Computed values

DFT-r2SCAN run on tetragonal HfFe4Si2 in P4_2/mnm, non-spin-polarized finished: volume = 12.1 Å³/atom
DFT-r2SCAN run on trigonal TiTaAlC in P-3m1 finished: calculated band gap = 0.00 eV
DFT-r2SCAN run on hexagonal NbCrSi in P-62m finished: formation energy = -0.46 eV/atom
PBEsol+DMFT at 600 K run on monoclinic CoMnSiO4 in Cc, double counting: following, kelvin: 600 finished: magnetic ions' share of the states at the poorer edge of the gap by DMFT, taken as 0 if there is no gap or a wide band sets it = 0.0 %
DFT-r2SCAN run on orthorhombic ScFeCo in Imma finished: largest atomic moment = 2.65 μB, magnetisation = 0.84 T, size of the spin polarisation at Fermi level = 32 %
r2SCAN+U run on rhombohedral ferric oxide in R3m finished: formation energy = -1.64 eV/atom [experiment: Fe2O3 (R-3c): formation enthalpy -198.5 kcal/mol (291 K)]
DFT-PBE run on orthorhombic Rb3AuSn4 in Pmmn finished: formation energy = -0.34 eV/atom
DFT-r2SCAN run on monoclinic Cs2Ca3Ge8 in C2/m finished: density = 4.15 g/cm³, energy above competing phases = 81 meV/atom, cohesive energy = 3.38 eV/atom
DFT-r2SCAN run on orthorhombic MgTi3Ni2B4 in Pmmm finished: density = 5.16 g/cm³, energy above competing phases = 55 meV/atom, cohesive energy = 5.74 eV/atom, states at Fermi level = 0.49 per eV per atom
r2SCAN0 run on orthorhombic lithium carbonate in Cmc2_1 finished: calculated least direct gap = 8.89 eV, density = 2.17 g/cm³, energy above competing phases = 31 meV/atom [experiment: Li2CO3 (C2/c): optical gap 7.5 eV (roughly, between 7.1 and 7.6 eV by the onset's assumed shape, at 295 K, by reflection electron energy loss spectroscopy); Li2CO3 (monoclinic, C2/c): density 2.11 g/cm³]
DFT-r2SCAN run on monoclinic NaGeO(AsO4) in C2/c finished: density = 4.70 g/cm³, energy above competing phases = -6 meV/atom, cohesive energy = 4.46 eV/atom
DFT-r2SCAN run on tetragonal Fe4Pt9Au3 in P4/mmm finished: magnetic moment = 0.00 μB/atom
DFT-r2SCAN run on monoclinic Hg3O2Cl2 in P2_1/c finished: formation energy = -0.58 eV/atom
r2SCAN+rVV10 run on orthorhombic Tl2Pt3S4 in Immm finished: volume = 20.6 Å³/atom
DFT-r2SCAN run on Si(SeO3)2 in P21 finished: magnetic moment = 0.00 μB/atom
DFT-PBE run on NaAuS in Fddd finished: magnetic moment = 0.00 μB/atom
DFT-r2SCAN run on cubic Sr2Ru2O7 in Fd-3m finished: formation energy = -1.89 eV/atom
DFT-r2SCAN run on K4CaAs2 in P-4m2 finished: magnetic moment = 0.00 μB/atom
DFT-r2SCAN run on MnAu2 in Pnma finished: largest atomic moment = 4.27 μB, magnetisation = 0.00 T, size of the spin polarisation at Fermi level = 0.0 %, lead of parallel spins over the best other order = -20 meV per magnetic atom [experiment: MnAu2 (I4/mmm): saturation moment per atom 1.16 μB (in a saturating field, field-induced ferromagnetic state, above 20 kOe); MnAu2 (tetragonal, I4/mmm): ordered moment 3.04 μB (for Mn, 290 K)]
DFT-PBEsol run on rhombohedral Fe4AlSi3 in R3 (remark: the magnetic order is undecided) finished: largest atomic moment = 0.20 μB, magnetisation = 0.09 T, size of the spin polarisation at Fermi level = 24 %, lead of parallel spins over the best other order = 1 meV per magnetic atom
DFT-PBE run on B2S2O9 in C2 finished: calculated least direct gap = 6.76 eV
HSE06+D3 run on trigonal TlPt2Se3 in P-3m1 finished: volume = 21.3 Å³/atom
DFT-r2SCAN run on RbNaP2O6 in P1 finished: energy above competing phases = 19 meV/atom
r2SCAN+U run on rhombohedral indium manganite in R3 finished: formation energy = -1.89 eV/atom